Computed values

cesium bismuth bromide perovskite; r2SCAN+rVV10; bandgap pressure coefficient αP -129 meV/GPa; calculated V(dE_g/dV) 2.03 eV; calculated hydrostatic deformation potential of the lowest direct gap (dE/d ln V) 1.55 eV; K 15.8 GPa; vs experiment: bulk modulus = 12 GPa (powder, synchrotron XRD in diamond anvil cell)
AgAuF5 (C2/c); r2SCAN+rVV10; bandgap pressure coefficient αP -94.6 meV/GPa; calculated V(dE_g/dV) 2.33 eV; calculated hydrostatic deformation potential of the lowest direct gap (dE/d ln V) 1.41 eV; relative change in magnetic moment per unit volumetric strain, (dM/M)/(dV/V) 1.58; K 24.6 GPa